Ru4Rh2CoIrAl8 [Cmmm] by WC → calculated band gap 0.00 eV
zirconium titanate [P2/c] by HSE06 → calculated band gap 4.37 eV; vs experiment: ZrTiO4 (alloy, Pbcn): band gap 3.65 eV (diffuse reflectance at room temperature)
Ga4TeSe2S [P3m1], -3.6% (0001) biaxial strain by PBE+D3(BJ) → calculated band gap 0.23 eV
Pb2SSe [R-3m] by HSE03 → calculated band gap 0.61 eV; vs experiment: PbS0.5Se0.5 (alloy, Fm-3m): band gap 0.33 eV (300 K)
LiBiI4 [Imma], +1% biaxial strain in the (001) plane, other dimensions held by PBE+D3(BJ) → calculated band gap 1.69 eV
InGaSeTe [C2] by HSE06@PBE → calculated band gap 0.90 eV
TlCuSnN2 [P-4m2] by r2SCAN → calculated band gap 0.00 eV
Pt6CoNiSi8 [Cm], +3% (001) biaxial strain by LAK → calculated band gap 0.00 eV
1T-hafnium(IV) selenide [P-3m1] by HSE06 → calculated band gap 0.91 eV; vs experiment: band gap 1.31 eV (20 K, transmittance and thermoreflectance)
α-stannous selenide [Pnma] by GW (G₀W₀@PBE) (remark: doubtful: the k-points may have missed a band edge, or a crossing of bands) → calculated band gap 0.92 eV; vs experiment: band gap 0.8 eV (orthorhombic layered (GeS type), single crystal, 300 K, optical reflectance)
ScFeO3 [P4mm] by PBEsol (remark: not the ground state) → calculated band gap 0.00 eV
MgCd2Mn3Te6 [P4/mmm], at 1 GPa by PBE → calculated band gap 0.00 eV
cobaltous chloride, 2D slab by r2SCAN → calculated band gap 1.56 eV
Sc2LuAlO6 [P-6m2] by PBE → calculated band gap 3.58 eV
InGaP2 [Cm] by LDA → calculated band gap 0.55 eV; vs experiment: Ga0.5In0.5P (alloy, F-43m): band gap 1.85 eV (direct)
Ta3Ge4Si2 [C2], applied [010]–[001] shear of +2.25% by WC → calculated band gap 0.00 eV
SnSi3Ge4 [Pmm2] by HSE06 → calculated band gap 0.79 eV
Zr2CSi [Pmmn] by LDA → calculated band gap 0.00 eV
CdMnSe2 [Cm], +1.5% uniaxial strain along [001] by PBE0 → calculated band gap 2.83 eV
MgZn3Te4 [Amm2], +0.75% (001) biaxial strain by PBE+D3(BJ) → calculated band gap 1.22 eV; vs experiment: unstrained MgZn3Te4 (alloy, F-43m): band gap 2.4 eV (UV-vis-NIR transmittance)
NaCu2 [P6/mmm] by PBE+D3(BJ) → calculated band gap 0.00 eV
AlInGa2O6 [Cm] by PBE → calculated band gap 1.85 eV
β-trisilicon tetranitride [P6_3/m], P63/m symmetry prior to optimization by revPBE → calculated band gap 4.37 eV; vs experiment: Si3N4 (amorphous): band gap 5.0 eV (298 K)
Al4Se3S [P3m1] by r2SCAN+rVV10 → calculated band gap 1.47 eV